formula; symmetry; system; observed; theory; result
SrMg3SnN4; Cm; -; -; DFT-r2SCAN; "κL along a at 300 K (BTE, r2SCAN) 4.31 W/mK; b-axis κl at T = 300 K obtained by solving the BTE with the r²SCAN functional 8.98 W/mK; lattice thermal conductivity along the c axis at 300 K (BTE, r2SCAN) 3.77 W/mK; r2SCAN BTE mean free path Λ50 at 50% thermal conductivity accumulation at 300 K 16.4 nm; average lattice thermal conductivity κL at 300 K without isotope scattering (Boltzmann transport equation, r2SCAN) 5.81 W/mK; 4ph scattering rate Γ_4ph normalised by the total rate for heat-carrying modes at 300 K (BTE with r2SCAN force constants) 11.2 %"
CuGa3P2Se2; Cmm2; -; -; DFT-HSE06; E_f -0.5 eV per atom
sulvanite-type Cu3NbTe4; -; -; -; DFT-r2SCAN; "γ_min for Γ-point modes with ω > 50 cm⁻¹ -0.20; mode Grüneisen parameter of the highest-frequency zone-center phonon 0.28; pressure coefficient dν/dP of the highest optical mode at Γ 2.09 cm⁻¹ per GPa; highest Γ-point phonon frequency without LO–TO splitting 263 cm^-1; ∂ω/∂P (highest-energy Raman-active phonon) 2.09 cm⁻¹ per GPa; bulk modulus K under hydrostatic loading 35 GPa"
Zr4GaC3; P63/mmc; -; -; G0W0@r2SCAN; "inelastic lifetime τ of 2 eV electrons in the G0W0 approximation 11.1 fs; G₀W₀ IMFP for 2 eV electrons 4.3 nm; G₀W₀ IMFP for 5 eV electrons 0.9 nm; G0W0 hole lifetime at 2 eV 15.0 fs; inelastic scattering length of holes at 2 eV in the G0W0 approximation 4.1 nm"
In6WO12; R-3; -; -; DFT-HSE06; theoretical minimum direct energy gap 3.76 eV
WGe2; Pnma; (113)-oriented surface; -; DFT-r2SCAN; WF 4.5 eV
Sc2Ni2Zn; P4/mbm; (301)-oriented surface, ISPIN = 1; -; DFT-r2SCAN; E_surf 1.5 J/m2
LiGaW2O8; P2/c; -; -; HSE06+D3; "theoretical minimum direct energy gap 4.87 eV; D_calc 7.59 g cm⁻³; E_hull (compound itself excluded from the hull) 6 meV per atom"
Hg3BeSe4; P-43m; -; -; DFT-r2SCAN; magnetic moment 0.0 μB per atom
KNdGeS4; P21; -; -; BSE on r2SCAN; "X-ray linear dichroism (XLD) at the sulfur K edge 0.53 Mb; BSE depth of the lowest-energy S K-edge XAS peak below the CBM 1.3 eV"
ScNi4Sn; F-43m; -; -; DFT-r2SCAN; "shear modulus 66 GPa; Young's modulus 174 GPa"
weberite-type La3TaO7; Cmcm; -; -; DFT-HSE06; V/N 15 Å³/atom
HfVO4; P2/c; temperature: 300; -; DFT-HSE06; "relative contribution of four-phonon processes to the scattering of heat-carrying modes at 300 K, from the Boltzmann transport equation with HSE06 3.7 %; HSE06 BTE mean free path Λ50 at 50% thermal conductivity accumulation at 300 K 39.0 nm"
SmCoIn5; P4/mmm; -; -; DFT-r2SCAN; phonon-limited resistivity at 300 K along the most conductive direction (r2SCAN) 10.85 μΩ cm
RbAuS3; C2/c; (110)-oriented surface; -; DFT-r2SCAN; E_surf 0.1 J/m2
LaCrSe3; Pnma; -; -; r2SCAN with the gap of HSE06, with independent particles; "film k at 365 nm 1.43; film refractive index at 365 nm 3.27"
ordered Mg0.5Zn0.5O; R-3m; temperature: 300, mass of: Zn, mass: 24.3; -; Boltzmann equation in r2SCAN, with Zn's mass set to 24.3; "average lattice thermal conductivity at 300 K (BTE, r2SCAN) with the atomic mass of one element changed 21.04 W/mK; maximum directional κL at 300 K from the r2SCAN phonon Boltzmann transport equation with one element's mass modified 21.81 W/mK; minimum over directions of the lattice thermal conductivity κl at 300 K from r2SCAN Boltzmann transport with mass substitution on one element 19.48 W/mK; ratio of maximum to minimum directional lattice thermal conductivity at 300 K from the Boltzmann transport equation with r2SCAN and an altered atomic mass for one element 1.12; κ_lat (avg., isotopically pure, 300 K, r2SCAN-BTE, mass of one element modified) 21.87 W/mK; mean relative phonon linewidth at 300 K (BTE, r2SCAN, one element's mass changed) 1.80 %"
Na2Mg5In3; I4/mmm; -; -; anisotropic Eliashberg theory in r2SCAN; anisotropic Eliashberg Tc (r2SCAN, with any spin-orbit correction) 0.0 K
Th; Fm-3m; -; shear modulus = 28 GPa (298 K, low reliability), Young's modulus = 71 GPa (298 K); DFT-r2SCAN; "shear modulus 41 GPa; Young's modulus 99 GPa"
Mn3Co4Al; I4/mmm; -; -; Meep, on r2SCAN; "193 nm extinction ratio as a wire-grid polarizer 13.3 dB; WGP transmittance at 193 nm 26 %"
rhombohedral In2O3; -; -; -; DFT-r2SCAN; LTC in the direction of easiest heat flow at 300 K from the phonon Boltzmann equation at the r2SCAN level 16.05 W/mK
InMoO4; Cmmm; -; -; r2SCAN with the gap of HSE06, with independent particles; "film k at 193 nm 1.01; film refractive index at 193 nm 1.92; thickness for OD 3 at 193 nm 105 nm"
SrGa2Ge2O8; P21/c; -; volume = 14.68 Å³/atom (diffraction); DFT-HSE06; V/N 15 Å³/atom
PrMgGa; P-62m; -; -; DFT-PBEsol; "D_calc 5.44 g cm⁻³; E_hull (compound itself excluded from the hull) -53 meV per atom; N(EF) 0.21 per eV per atom"